DFT results

[MGGAC] ordered Sc2Si0.5Ge0.5O5 (I-4m2, No. 119): calculated min. direct gap = 3.725 eV
[HSE06+D3(BJ)] ordered In0.5Ga0.5S0.5Se0.5 (P63mc, No. 186): calculated min. direct gap = 1.551 eV
[hybrid DFT (HSE06)] ordered Al0.2In0.4Ga0.4N (Immm, No. 71): calculated min. direct gap = 2.234 eV
[hybrid DFT (HSE06)] ordered TiRu2Sn0.25Ge0.75 (Pm-3m, No. 221): calculated min. direct gap = 0.767 eV
[revPBE0] In6TeSe2S3 (P3m1), -3% uniaxial strain along [11-20] (remark: doubtful): calculated min. direct gap = 1.208 eV
[SCAN0] SiBi4Se7 (P-3m1): calculated min. direct gap = 1.494 eV
[optB88-vdW] C10H6O6 (C2/c), at 1.5 GPa: calculated min. direct gap = 2.239 eV
[hybrid DFT (HSE06)] BaSiF6 (R-3), on the lattice of SrSiF6 (remark: doubtful: it relaxed to a cell whose proportions differ from the given one's by over 8%): calculated min. direct gap = 9.722 eV, directionally averaged hole effective mass (harmonic mean) = 4.886 m_0, median energy of optical transitions = 19.37 eV
[r²SCAN+rVV10] AgTlGeF6 (F-43m, No. 216), cell parameters taken from NaTlGeF6: calculated min. direct gap = 3.283 eV
[revM11] Cu4ZrSnTe6 (Cm, No. 8): calculated min. direct gap = 4.541 eV
[HSE12s] C3H3N7S3 (P-1, No. 2): calculated min. direct gap = 1.688 eV
[DD-r²SCANH] α-CO: calculated min. direct gap = 12.58 eV
[BLYP] Ag2HgGeS4 (Pmn21, No. 31), cell parameters taken from Ag2HgGeSe4 (remark: doubtful: the gap is so narrow that the bands may be crossed or inverted): calculated min. direct gap = 0.104 eV
[Hartree-Fock] Mg4Zn4S7Se (P3m1): calculated min. direct gap = 9.728 eV
[HSEsol] GeBiSbTe4, 2D sheet, isotropic in-plane strain of +3.6%: calculated min. direct gap = 0.506 eV
[HSE12s] C3H9ClSi (P21/m, No. 11), (100)-plane biaxial strain: +1%: calculated min. direct gap = 7.295 eV
[hybrid DFT (HSE06)] Ge4SPoTe2 (Fmm2, No. 42), (001)-plane biaxial strain: +0.8%: calculated min. direct gap = 0.532 eV, strain energy E_s = 0.862 meV atom⁻¹, average in-plane stress (tensile positive) = 0.716 GPa
[GW (G0W0 from r²SCAN)] InGa6As7 (R3m, No. 160), (0001)-plane biaxial strain: -1.6%: calculated min. direct gap = 1.182 eV
[MN12-SX] Ca2Al2S5 (P-3m1, No. 164), cell parameters taken from Ca2Al2Se5: calculated min. direct gap = 2.553 eV
[HSE12] CClF3 (Cmc21, No. 36): calculated min. direct gap = 9.196 eV
[revM06] LaAuS2 (Pc, No. 7): calculated min. direct gap = 4.338 eV
[DD-r²SCANH] SnO (P63mc), on the lattice of PbO: calculated min. direct gap = 2.943 eV [experimental value: unstrained SnO (P4/nmm): smallest direct gap = 2.27 eV]
[rVV10] C2H6Zn (P21/c, No. 14), at 2 gigapascals: calculated min. direct gap = 4.064 eV
[hybrid DFT (HSE06)] GaAl6Sb4As3 (R3m, No. 160), (0001)-plane biaxial strain: +1.5%: calculated min. direct gap = 0.935 eV, strain energy E_s = 5.192 meV atom⁻¹, average in-plane stress (tensile positive) = 1.986 GPa
[rev-vdW-DF2] SiS2 (I4/mcm, No. 140), cell parameters taken from SiSe2: calculated min. direct gap = 2.725 eV
[GW (G0W0 from LDA)] ReO3-type ScF3, uniaxial [110] strain of -3%, laterally clamped: calculated min. direct gap = 11.83 eV
[r²SCANh] CsSe3 (P-1, No. 2), cell parameters taken from CsS3: calculated min. direct gap = 1.212 eV
[DFT (r2SCAN)] ZnInAsSe (R3m, No. 160), +4.5% biaxial strain in (0001), no Poisson relaxation: calculated min. direct gap = 0.380 eV
[DFT-PBEsol] NaYbO2 (R-3m, No. 166) (remark: 4f levels left out): calculated min. direct gap = 4.195 eV [experimental value: band gap = 4.5 eV (optical absorption)]
[DFT (r2SCAN)] Mg2SiS4 (P-3m1, No. 164), uniaxially strained by -1% along [11-20]: calculated min. direct gap = 2.841 eV
[hybrid DFT (HSE06)] ordered Rb2Zn0.5Cd0.5Ge0.5Sn0.5 (Cm, No. 8), cell parameters taken from Rb4ZnCdPbSn: calculated min. direct gap = 0.676 eV
[DSH] ordered Al0.25Ga0.75SI (Cm, No. 8): calculated min. direct gap = 3.044 eV